Simulation summary

Al$_3$AsSb$_2$ [No. 119], under biaxial strain of -2.4% in the (001) plane by DFT (PBEsol) → average volume per atom 26.3 Å^3/atom
La1 Pr1 Pt4 Sc2 Zn2 [C222, no. 21] by DFT (r2SCAN) → average volume per atom 20.7 Å^3/atom
stannite CuZn2GaSe4 [I-42m] by DFT (PBEsol) → average volume per atom 21.9 Å^3/atom
cubic perovskite potassium tantalate, ε_[001] = +2.4%, uniaxial by DFT (PBEsol) → average volume per atom 12.9 Å^3/atom; vs observed: unstrained KTaO3 (Pm-3m): volume = 12.69 Å³/atom (298 K, diffraction)
NiCuAl$_2$ [No. 123] by BEEF-vdW → average volume per atom 12.8 Å^3/atom
trigonal selenium [No. 152], ε_[0001] = +3%, uniaxial by HSE06+D3(BJ) → average volume per atom 24.9 Å^3/atom; vs observed: unstrained Se (P3121): volume = 27.26 Å³/atom (diffraction)
HfTa$_3$C$_2$N$_2$ [No. 156] by DFT (r2SCAN) → average volume per atom 11.6 Å^3/atom
CdIn$_2$SiN$_4$ [No. 121], P = 15 GPa by DFT (PBEsol) → average volume per atom 12.5 Å^3/atom